Calculations on goethite (FeO(OH)) (space group Pnma) with DFT-PBE yield an E_f of -1.16 eV per atom. Experiment gives it a formation enthalpy of -133.6 kcal/mol (α, goethite).

With HSEsol, we obtain for BiCsF7Na (space group R3m, #160) a mean atomic volume of 16.9 A^3/atom.

With DD-r²SCANH with spin-orbit coupling, we obtain for LaO4Ta (space group P2/c, #13) a theoretical VBM–CBM gap of 6.48 eV.

With DFT-r2SCAN, we obtain for LaN3Sc2 (space group P-3m1, #164) a density ρ of 5.53 g/cm³, a decomposition energy (negative if stable) of 174 meV per atom and an E_coh of 6.18 eV per atom.

With DFT-HSE06, we obtain for S4Se2Th3 (space group P3m1, #156) a theoretical minimum vertical gap between the valence and conduction bands of 3.45 eV.

With DFT-r2SCAN, we obtain for BCr2Re (space group Cmcm, #63) a bulk modulus K of 336 GPa.

With DFT-PBE, we obtain for B2Co8Fe7Mn2 (space group Cmmm, #65) a maximum atomic magnetic moment μ_max of 2.83 μ_B, a saturation magnetization of 2.08 T, a Fermi-level spin polarization magnitude of 38 % and an energy of the lowest non-ferromagnetic order relative to the ferromagnetic state of 37 meV per magnetic atom.

Calculations on LaRhB (space group P213) with DFT-r2SCAN yield a net spin moment of 0.00 μB/atom.

Calculations on GdScWO6 (space group P321) with PBE0 yield a net spin moment of 0.78 μB/atom.

With HSE06+D3, we obtain for cubic Ca2Si a net spin moment of 0.00 μB/atom.

With r²SCAN, with a core hole, we obtain for Cs2F6Zr (space group P-3m1, #164) (element: Cs) a mean EB(Cs 3d5/2) with the core hole included of 720.90 eV and a span of 3d5/2 XPS binding energies over all cesium sites of 0.00 eV.

With r²SCAN+rVV10, we obtain for AcNaO6Tc2 (space group R32, #155) a theoretical minimum vertical gap between the valence and conduction bands of 1.49 eV.

Calculations on Ac2Mg3N4 (space group P-3m1, #164) with DFT-r2SCAN yield a net spin moment of 0.00 μB/atom.

Calculations on AsCuK2 (space group Cmcm, #63) with DFT-HSE06 yield a theoretical minimum vertical gap between the valence and conduction bands of 2.00 eV.

Calculations on Ti2ON2 (space group C2/c) with DFT-HSE06 yield an E_f of -1.96 eV per atom.

With r²SCAN+U, we obtain for CrMoO4 (space group P-42_1m, #113) a mean atomic volume of 10.6 A^3/atom.

With DFT-r2SCAN, we obtain for B2NiV2 (space group P4/mbm, #127) a mean atomic volume of 9.3 A^3/atom.

With DFT-r2SCAN, we obtain for Be7Co2Si2 (space group P3m1, #156) a density ρ of 4.11 g/cm³, a decomposition energy (negative if stable) of 19 meV per atom, an E_coh of 4.30 eV per atom and a Fermi-level density of states of 0.07 per eV per atom.

Calculations on Fe3NiO6 (space group P1, #1) with r²SCAN+U (remark: the magnetic order is undecided) yield a maximum atomic magnetic moment μ_max of 3.87 μ_B, a saturation magnetization of 0.47 T and an energy of the lowest non-ferromagnetic order relative to the ferromagnetic state of -133.1 meV per magnetic atom.

Calculations on hollandite-type Ir4KO8 (space group C2/m, #12) with DFT-r2SCAN (remark: the magnetic order is undecided) yield a maximum atomic magnetic moment μ_max of 0.31 μ_B, a saturation magnetization of 0.00 T, a Fermi-level spin polarization magnitude of 0.0 % and an energy of the lowest non-ferromagnetic order relative to the ferromagnetic state of -3 meV per magnetic atom.

With DFT-r2SCAN, we obtain for NaIn2 (space group Imma) a net spin moment of 0.00 μB/atom.

With DFT-r2SCAN, we obtain for KN3 (space group P2/m, #10) a mean atomic volume of 17.0 A^3/atom. As measured, KN3 (I4/mcm) has a volume of 16.62 Å³/atom (diffraction).

Calculations on CuGeInSe4 (space group I-4, #82) with DFT-HSE06 yield a theoretical VBM–CBM gap of 1.62 eV. In experiments on CuGeInSe4 (tetragonal), the band gap is 1.3 eV.

Calculations on CuKO2 (space group Cmcm, #63) (without spin polarization) with DFT-r2SCAN yield an E_f of -1.16 eV per atom.